orthorhombic intermetallic Cu2InSn (#59), initial space group Pmmn by rVV10 → density of states within about 0.2 eV of the Fermi level 0.349 states/eV per atom
wurtzite GaAs (#186), (11-20) biaxial strain, ε = -3% by bond-order (force field) → volume 21.9 Å³/atom [measured: unstrained GaAs (F-43m): volume 22.59 Å³/atom (diffraction)]